Calculated properties

CeMnNiGe2 (I-4m2); MS-PBEl; largest spin moment on one atom 3.508 μB
nickel trifluoride (R-3); HSE12; largest spin moment on one atom 1.584 μB
H4MnO2F2 (C2/m); r²SCAN+rVV10; largest spin moment on one atom 4.606 μB; median energy of the optical transitions 14.05 eV
Mg2Sc3MnS8 (R-3m), at 3 GPa; HSE12; largest spin moment on one atom 4.077 μB
copper metasilicate (Pmma), -2.4% biaxial strain in the (001) plane; PBE0 (remark: not the ground state); largest spin moment on one atom 0.749 μB
SnReSe4 (C2/m); r²SCAN+rVV10 (remark: doubtful); largest spin moment on one atom 1.861 μB
LaFeO3 (R-3c), spins up-up-down-down; HSE06; largest spin moment on one atom 4.141 μB [experimental value: LaFeO3 (Pnma): ordered moment 4.6 μB (for Fe)]
PbMn2Cl6 (P-31m), -2% uniaxial strain along [0001]; PBEsol; largest spin moment on one atom 4.401 μB; magnetocrystalline anisotropy (positive for an easy axis) -0.038 meV/atom; magnetocrystalline anisotropy per volume (positive for an easy axis) -0.249 MJ/m³; orbital moment of the most magnetic element 0.005 μB; energy relative to the unstrained cell 0.934 meV/atom; uniaxial stress, positive in tension -0.545 GPa
Ca3FeNb2O9 (P-3m1), at 12 GPa; optB88-vdW; largest spin moment on one atom 0.000 μB
LiCrO2 (C2/m), +1.5% biaxial strain in the (001) plane; HSE06; largest spin moment on one atom 2.831 μB [experimental value: unstrained LiCrO2 (R-3m): ordered moment 2.68 μB (for Cr, neutron diffraction)]
Co4Si (I4/m), spins parallel; PBEsol; largest spin moment on one atom 1.045 μB; density of states within about 0.4 eV of the Fermi level 1.315 states/eV per atom; spin polarisation near the Fermi level -31.59 %
SrCoPdO6 (P-31m), +2% uniaxial strain along [0001], other dimensions held; HSE06; largest spin moment on one atom 1.044 μB